In the lab, CuInS2 (I-42d) shows a volume of 21.22 Å³/atom (diffraction). Within PBE+D3, CuInS2 (P3m1) is found to have a V/N of 21.4 Å^3/atom.

Within PBE+D4+SOC, ordered Cd0.5Zn0.5S (P-4m2) (same cell size and shape as CdZnSe2) (remark: without LO-TO splitting) is found to have a maximum zone-center phonon frequency (no LO-TO splitting) of 252 cm⁻¹.

Within DFT (PBE), Cd2BiTaO6 (R-3) (ε_biax = -2% in the (0001) plane) is found to have a V/N of 13.9 Å^3/atom.

W2TaGeSi5 (Cm) was studied in DFT (PBE), where its mean Ta-site bond distance (CN = 10) equals 2.687 Å.

Within DFT (LDA), ordered Si0.5Ge0.25Sn0.25 (P-6m2) (ε_biax = -1.2% in the (0001) plane) is found to have a V/N of 22.9 Å^3/atom.

Within HSE06@PBE, ZrSnO4 (P-4m2) is found to have a computed minimum direct band gap of 3.349 eV.

A sheet of Bi2Al2As3I3 (same cell size and shape as Bi2Al2As3Br3) was studied in optB88-vdW (remark: doubtful), where its electron affinity χ equals 4.18 eV.

Within DFT (r2SCAN), ordered Sn1.5Si1.5N4 (P-6) is found to have a CBM effective mass of 0.30 m0.

Within DFT (PBEsol), ZrSi3O8 (P-4m2) (remark: doubtful) is found to have a harmonic mean of the directional hole effective masses of 1.849 m0.

Experimentally, SiC (6H, P63mc) has a hole mass of 1 m_e (single overall value). SiC (P3m1) was studied in DFT (r2SCAN), where its harmonic mean of the directional hole effective masses equals 0.539 m0.

Within DFT (PBEsol), Ni3GeSi2 (Pm) (under uniaxial strain of -2% in the [001] direction) (remark: doubtful: the k-mesh, or the interpolation on it, may be too coarse) is found to have an energy relative to the unstrained structure of 0.973 meV/atom and a σ_uniaxial (tensile > 0) of 0.225 GPa.

Within DFT (PBE), Sc2RuAlO6 (I4/m) is found to have a V/N of 10.4 Å^3/atom.

GdCo6Si6 (P6/mmm) was studied in PBE+U, where its V/N equals 12.5 Å^3/atom.

BaSeO4 (F-43m) (under 2.5 GPa) was studied in DFT (PBEsol), where its length of lattice vector a equals 7.459 Å, its mass density equals 4.487 g/cc, its mean NN distance equals 1.894 Å, its shortest Ba–neighbor distance in the first coordination shell equals 3.085 Å, its first-shell Ba bond distance (max.) equals 3.085 Å and its ΔV/V0 equals -4.789 %.

Ta3SbO10 (Pm) was studied in DFT (PBEsol), where its enthalpy of formation equals -2.39 eV per atom.

Within GLLB-SC, a sheet of ordered W0.25Mo0.75O3 (isotropic in-plane strain of -2%) is found to have a CBM effective mass of 0.51 m0.